Within HSE06@PBE, monoclinic ordered Ga1.5Al0.5O3 (Cm) ([100]–[010] shear strain: +4.5%) is found to have a calculated smallest direct gap of 4.169 eV. Experiment gives Ga1.5Al0.5O3 (alloy, monoclinic beta, C2/m) a band gap of 5.15 eV (film, XPS energy loss onset).
Within DFT (PBEsol), a nanosheet of germanium(II) selenide (GeSe) (ε_biax = +1.5% in plane) is found to have a hole mass (harmonic mean over directions) of 0.297 m_e.